When RbCo₂As₂ (I4/mmm, #139) is calculated with r²SCAN, the volumetric mass density is 5.794 g/cm³, the average distance from each atom to its closest neighbor is 2.530 Å, the lattice parameter a is 3.758 Å, the lattice constant c is 14.33 Å and the average distance from the Rb site to its 20 nearest neighbors is 3.770 Å.
We ran rev-vdW-DF2 on ScB₅As₆ (Amm2, #38) and found that its volumetric mass density is 4.717 g/cm³, its average distance from each atom to its closest neighbor is 2.045 Å, its lattice parameter a is 5.114 Å, its lattice parameter b is 3.421 Å, its lattice constant c is 22.07 Å and its average distance from the Sc site to its 3 nearest neighbors is 2.628 Å.
When Sr₂ZrOsO₆ (P4/mmm, #123) is calculated with GGA-PBEsol, the volumetric mass density is 7.065 g/cm³, the average distance from each atom to its closest neighbor is 2.160 Å, the lattice parameter a is 4.004 Å, the lattice constant c is 8.102 Å and the average distance from the Os site to its 6 nearest neighbors is 1.997 Å.
In the lab, unstrained SiC (moissanite, hexagonal, Z = 6, P63mc) shows a density of 3.218 g/cm³. We ran GGA-PBEsol on rock-salt SiC (+2% (001) biaxial strain) and found that its volumetric mass density is 3.949 g/cm³, its average distance from each atom to its closest neighbor is 1.989 Å, its shortest C–neighbor distance in the first coordination shell is 1.989 Å, its maximum first-shell bond length around carbon is 2.059 Å and its ε_⊥ (normal to the (001) plane) is -1.477 %.
When BiSeBr (Pnma) is measured, the density is 6.94 g/cm³ (298 K, X-ray) and a = 8.214, b = 4.108, c = 10.477 Å (powder XRD, on the paper's own axes). We ran r²SCAN+D3(BJ) on BiSeBr (Pnma, #62) and found that its volumetric mass density is 6.795 g/cm³, its average distance from each atom to its closest neighbor is 2.839 Å, its lattice parameter a is 8.288 Å, its lattice parameter b is 4.116 Å, its lattice constant c is 10.54 Å and its average distance from the Se site to its 3 nearest neighbors is 2.802 Å.
When Sr₂TiNbO₆ (P4/mmm, #123) is calculated with GGA-PBE, the volumetric mass density is 5.330 g/cm³, the average distance from each atom to its closest neighbor is 2.164 Å, the lattice parameter a is 5.654 Å, the lattice constant c is 4.014 Å and the average distance from the Ti site to its 6 nearest neighbors is 1.997 Å.
We ran GGA-PBE on BaNi₂GePb (I4mm, #107) and found that its volumetric mass density is 7.709 g/cm³, its average distance from each atom to its closest neighbor is 2.635 Å, its lattice parameter a is 4.445 Å, its lattice constant c is 11.65 Å and its average distance from the Pb site to its 4 nearest neighbors is 2.625 Å.
We ran GGA-PBEsol on Zr₄CP₄ (I4/mmm, #139) and found that its volumetric mass density is 3.920 g/cm³, its average distance from each atom to its closest neighbor is 2.438 Å, its lattice parameter a is 4.586 Å, its lattice constant c is 20.18 Å and its average first-shell bond length around the P site is 2.614 Å.
We ran GGA-PBE on Zn3S2Se (P3m1) and found that its volumetric mass density is 4.409 g/cm³, its average distance from each atom to its closest neighbor is 2.375 Å, its lattice parameter a is 3.919 Å, its lattice constant c is 9.606 Å and its average distance from the Zn site to its 4 nearest neighbors is 2.401 Å.
We ran GGA-PBE on HfNbC₂ (Pmmm, #47) and found that its volumetric mass density is 10.35 g/cm³ and its average distance from each atom to its closest neighbor is 2.275 Å.
Measurements on Cs4PbBr6 (R-3c) find a = 13.722, c = 17.299 Å (293 K, diffraction). We ran GGA-PBE on zero-dimensional perovskite Cs₄PbBr₆ (R3̄c, #167) and found that its volumetric mass density is 4.047 g/cm³, its average distance from each atom to its closest neighbor is 3.308 Å, its lattice parameter a is 14.05 Å, its lattice constant c is 17.54 Å and its average first-shell bond length around the Br site is 3.069 Å.
Experiment gives LiYS2 (R-3m) a = 3.898, c = 18.56 Å. We ran GGA-PBEsol on LiYS₂ (R3̄m, #166) and found that its volumetric mass density is 3.388 g/cm³, its average distance from each atom to its closest neighbor is 2.692 Å, its lattice parameter a is 3.862 Å, its lattice constant c is 18.21 Å and its average distance from the Li site to its 6 nearest neighbors is 2.687 Å.
We ran GGA-PBEsol on BiGaS₃ (R3c, #161) and found that its volumetric mass density is 5.697 g/cm³, its average distance from each atom to its closest neighbor is 2.448 Å, its lattice parameter a is 6.691 Å, its lattice constant c is 16.91 Å and its average distance from the Ga site to its 6 nearest neighbors is 2.495 Å.
When In₃Ga₄AlTe₈ (P3m1, #156) is calculated with PBE+D3(BJ), the volumetric mass density is 5.450 g/cm³, the average distance from each atom to its closest neighbor is 2.665 Å, the lattice parameter a is 4.159 Å, the lattice constant c is 33.98 Å and the average distance from the Te site to its 3 nearest neighbors is 2.750 Å.
When Na2PtC2 (P-3m1) is measured, a = 4.503, c = 5.205 Å (powder). We ran GGA-PBE on Na₂PtC₂ (P3̄m1, #164) and found that its volumetric mass density is 4.684 g/cm³, its average distance from each atom to its closest neighbor is 1.981 Å, its lattice parameter a is 4.566 Å, its lattice constant c is 5.205 Å and its average distance from the Na site to its 3 nearest neighbors is 2.696 Å.
We ran GGA-PBEsol on PdPt₃ (Pmmm, #47) and found that its volumetric mass density is 19.32 g/cm³, its average distance from each atom to its closest neighbor is 2.756 Å, its lattice parameter a is 2.756 Å, its lattice parameter b is 3.907 Å, its lattice constant c is 5.520 Å and its average distance from the Pt site to its 12 nearest neighbors is 2.760 Å.